HfSnSi$_2$O$_8$ [I$\bar{4}$m2] by PBE -> lattice constant a 6.626 Å, lattice constant c 6.066 Å, density 6.002 g/cm³, mean distance to the nearest neighbour 1.731 Å
Hf$_2$TiVO$_8$ [Cm] by PBEsol -> largest spin moment on one atom 0.914 μB
Ni by PBEsol -> bulk modulus 231 GPa; vs measured: bulk modulus 177.3 GPa (fcc)
TiCrO$_2$Cl$_2$ [Pmm2] by rVV10 -> density of states within about 0.2 eV of the Fermi level 0.582 states/eV per atom, spin polarisation near the Fermi level 99.47 %, largest spin moment on one atom 2.513 μB
GeSb [Fm$\bar{3}$m] by PBEsol (remark: doubtful) -> density of states within about 0.2 eV of the Fermi level 0.506 states/eV per atom
Pb$_2$LaTaO$_6$ [Pmm2] by rev-vdW-DF2 -> formation energy -2.4 eV/atom
Fe5CoS6 [P-3m1], on the lattice of Fe5CoSe6 by PBE -> net magnetic moment 1.4 μB/atom
Fe$_3$CoS$_2$Se$_2$ [Pm], uniaxial strain ε = -3% along [100] by PET-OMat-S (machine-learned potential) -> volume 13 Å³/atom
GaVCGe [P3m1] by MACE-MPA-0 (machine-learned potential) -> bulk modulus 80 GPa
CuIn$_4$ [I4/mmm] by PET-MAD-S 1.6 (machine-learned potential) (remark: doubtful: it relaxed to a cell whose proportions differ from the given one's by over 8%) -> formation energy 0.0 eV/atom
TiMoSi4 [F222], -1% uniaxial strain along [100] by MACE-MPA-0 (machine-learned potential) -> volume 14 Å³/atom
Mn$_2$Fe$_3$Co$_3$ [Pmm2], uniaxial strain ε = +1.2% along [100] by PBEsol (remark: doubtful) -> density of states within about 0.2 eV of the Fermi level 1.240 states/eV per atom, spin polarisation near the Fermi level 18.62 %, largest spin moment on one atom 1.616 μB, energy relative to the unstrained cell 1.673 meV/atom, uniaxial stress, positive in tension 4.539 GPa
Cd$_2$BiAsS$_6$ [P$\bar{3}$1m] by PET-OMat-S (machine-learned potential) -> bulk modulus 41 GPa
WZrSe4 [P3m1], on the lattice of WPtSe4 by vdW-DF-C09 -> density of states within about 0.2 eV of the Fermi level 0.343 states/eV per atom
ordered Si$_{0.5}$Ge$_{0.5}$ [P6$_3$/mmc] by revPBE (remark: doubtful: it includes the strain energy of another functional's geometry) -> energy relative to the Imm2 structure 336.0 meV/atom
TiTaMo$_4$ [Amm2], uniaxial strain ε = +1.6% along [001] by PBE -> lattice constant a 4.452 Å, lattice constant b 3.181 Å, lattice constant c 13.77 Å, density 10.44 g/cm³, mean distance to the nearest neighbour 2.736 Å, shortest distance from Ti to its first shell of neighbours 2.733 Å
Fe$_2$CoPd [P4/mmm] by WC -> net magnetic moment 1.9 μB/atom
C11b MoGe$_2$, biaxially strained by +0.5% in the (001) plane by r2SCAN -> volume 15 Å³/atom; vs measured: unstrained MoGe2 (Pnma): volume 15.65 Å³/atom (diffraction)
AcN [P63mc] by PBEsol+SOC -> density of states within about 0.2 eV of the Fermi level 0.082 states/eV per atom
CrMoO6 [P4mm] by PBE -> volume 15 Å³/atom
ZnTe [P6$_3$mc] by Stillinger-Weber (force field) -> volume 28 Å³/atom; vs measured: ZnTe (F-43m): volume 28.22 Å³/atom (diffraction)
GaSb [P63mc], on the lattice of InSb by PBE -> elastic constant C44 17.94 GPa, Poisson's ratio (Hill average) 0.029, longitudinal speed of sound in a polycrystal 3.082 km/s, transverse speed of sound in a polycrystal 2.147 km/s, elastic Debye temperature 209.3 K; vs measured: unstrained GaSb (F-43m): Poisson's ratio 0.248 (isotropic average of measured elastic constants), longitudinal speed of sound 4.3 km/s, transverse speed of sound 2.52 km/s; unstrained GaSb (sphalerite, F-43m): Debye temperature 270 K (at 80 K)
ordered Sn$_{0.25}$Ge$_{0.375}$Si$_{0.375}$ [Cm] by PET-MAD-S 1.6 (machine-learned potential) -> bulk modulus 63 GPa
TaW$_2$MoTe$_8$ [Pmm2] by rev-vdW-DF2 -> computed band gap 0.0 eV
monoclinic NiMnB2P2 [Pm], +2.4% biaxial strain parallel to (010) by MACE-MPA-0 (machine-learned potential) -> energy relative to the unstrained cell 9.511 meV/atom, mean in-plane stress, positive in tension 5.715 GPa
Mg$_2$Hg$_2$TeSe$_3$ [R3m] by PBE0 -> computed band gap 1.5 eV
TiO2 [P3121] by PET-OMat-S (machine-learned potential) -> energy relative to the P6222 structure -0.17 meV/atom
HgSn$_2$ZnO$_4$ [P4/nmm] by LDA -> computed band gap 0.0 eV
AlB5N6 [Cm], -3.6% biaxial strain in the (100) plane by GFN1-xTB (tight binding) -> computed band gap 3.0 eV
ordered W$_{0.75}$Mo$_{0.25}$Se$_2$ [Pmm2], biaxially strained by -1.5% in the (010) plane by GFN1-xTB (tight binding) -> volume 19 Å³/atom
Mg$_2$GeSiO$_6$ [Cc], biaxially strained by +2.4% in the (010) plane by rigid-ion Morse (force field) -> mean in-plane stress, positive in tension 4.012 GPa
NiAuPd$_2$In$_2$ [P3m1] by BLYP -> formation energy -0.2 eV/atom